{"formula": "ScAlN2", "sg": "P-3m1", "xc": "PET-OMAD-S (machine-learned potential)", "heat of formation [eV atom⁻¹]": -1.67}
{"formula": "hexagonal NbB2", "lab value": "formation enthalpy -255.9 kJ/mol, or -0.8841 eV/atom (298 K, fluorine bomb calorimetry)", "xc": "RPA@r2SCAN", "heat of formation [eV atom⁻¹]": -0.74}
{"formula": "Zr2VSi2Ge", "sg": "Cmmm, #65", "xc": "LDA", "remark": "doubtful: it includes the strain energy of another functional's geometry", "heat of formation [eV atom⁻¹]": -0.47}
{"formula": "Zr5Li", "sg": "P4/mmm, #123", "xc": "PET-MAD-S 1.6 (machine-learned potential)", "heat of formation [eV atom⁻¹]": 0.11}
{"formula": "Sr2N2Cl", "sg": "C2/c, #15", "xc": "r2SCAN-L", "heat of formation [eV atom⁻¹]": -1.33}
{"formula": "Ba4Au2AsP", "sg": "P2/m, #10", "xc": "MS1", "heat of formation [eV atom⁻¹]": -0.97}
{"formula": "Cs3KS2", "sg": "P-4m2", "xc": "GGA-PBEsol", "heat of formation [eV atom⁻¹]": -1.05}
{"formula": "GaAlBP3", "sg": "P3m1, #156", "xc": "GGA-PBEsol", "heat of formation [eV atom⁻¹]": -0.23}
{"formula": "TiSn3Te4S4", "sg": "P2/m, #10", "xc": "LDA", "remark": "doubtful: it includes the strain energy of another functional's geometry", "heat of formation [eV atom⁻¹]": -0.40}
{"formula": "WNi2", "sg": "Immm, #71", "xc": "OFR2", "remark": "doubtful: it includes the strain energy of another functional's geometry", "heat of formation [eV atom⁻¹]": -0.08}
{"formula": "Fr2Tl2IBr3", "sg": "Pm, #6", "xc": "GGA-PBEsol", "heat of formation [eV atom⁻¹]": -1.29}
{"formula": "K2Li2ZrSe4", "sg": "C2/m, #12", "xc": "MACE-MPA-0+D3(BJ) (machine-learned potential)", "heat of formation [eV atom⁻¹]": -1.39}
{"formula": "HfSnSe2Te2", "sg": "C2/m, #12", "xc": "HSE", "remark": "doubtful: it includes the strain energy of another functional's geometry", "heat of formation [eV atom⁻¹]": -0.70}
{"formula": "BaPdNiGa", "sg": "R3m, #160", "xc": "MACE-MPA-0 (machine-learned potential)", "heat of formation [eV atom⁻¹]": -0.48}
{"formula": "InGaSe2", "sg": "C2/c", "xc": "r2SCAN+rVV10", "heat of formation [eV atom⁻¹]": -0.58}
{"formula": "CaAu2Si2", "sg": "I4/mmm, #139", "xc": "HSE", "heat of formation [eV atom⁻¹]": -0.47}
{"formula": "CsCaSbBr6", "sg": "P312, #149", "xc": "GGA-PBEsol", "heat of formation [eV atom⁻¹]": -1.52}
{"formula": "MgO", "sg": "P42/mnm, #136", "lab value": "MgO (periclase, Fm-3m): formation enthalpy -601.24 kJ/mol (298.15 K)", "xc": "GGA-PBEsol", "heat of formation [eV atom⁻¹]": -2.63}
{"formula": "Ca2Pt2Cd", "sg": "Immm", "xc": "WC", "remark": "doubtful: it includes the strain energy of another functional's geometry", "heat of formation [eV atom⁻¹]": -0.83}
{"formula": "Al5As4Sb", "sg": "Imm2, #44", "xc": "PET-OMAD-S (machine-learned potential)", "heat of formation [eV atom⁻¹]": -0.36}
{"formula": "Ca2YS3", "sg": "P-3m1, #164", "xc": "HSE", "heat of formation [eV atom⁻¹]": -2.27}
{"formula": "Sn2InN", "sg": "R3m, #160", "xc": "LDA", "remark": "doubtful: it includes the strain energy of another functional's geometry", "heat of formation [eV atom⁻¹]": 0.14}
{"formula": "PbHfO3", "sg": "C2/m", "xc": "HSE", "heat of formation [eV atom⁻¹]": -2.55}
{"formula": "Sc5Au", "sg": "C2/m, #12", "xc": "HSE", "heat of formation [eV atom⁻¹]": -0.26}